Calculations on hexagonal Cs2 O12 Te1 W3 (P63, #173) with RPBE (remark: it relaxed far from the starting structure) yield a unit-cell parameter a of 7.467 Å and a lattice constant c of 13.681 Å. In experiments on Cs2 O12 Te1 W3 (P63), a = 7.328, c = 12.408 Å (296 K, diffraction).